DFT results

LDA run on half-Heusler NiMgSb [#216] finished: B_0 = 101 GPa
PET-OMAD-S (machine-learned potential) run on L12 PdCu₃ finished: modulus of rigidity (Hill average) = 55.69 GPa, Young's modulus E in the Hill approximation = 150.2 GPa, highest Γ-point phonon frequency of the simulation cell = 244.3 cm-1, mixing enthalpy (reference states: Pd and Cu, both in space group Fm3̄m) = -96.28 meV per atom, ν_VRH = 0.348, v_L (polycrystal) = 4.866 km s⁻¹
GGA-PBEsol run on SnCu₂In [#187] finished: enthalpy of formation = -0.02 eV per atom
GGA-PBEsol run on A15 Mo₃Ge [#223] finished: v_L (polycrystal) = 6.529 km s⁻¹, transverse elastic wave velocity in the polycrystal = 3.575 km s⁻¹, θ_D^el = 483.4 K [measured: Debye temperature 510 K (polycrystal, calorimetric, low-temperature specific heat)]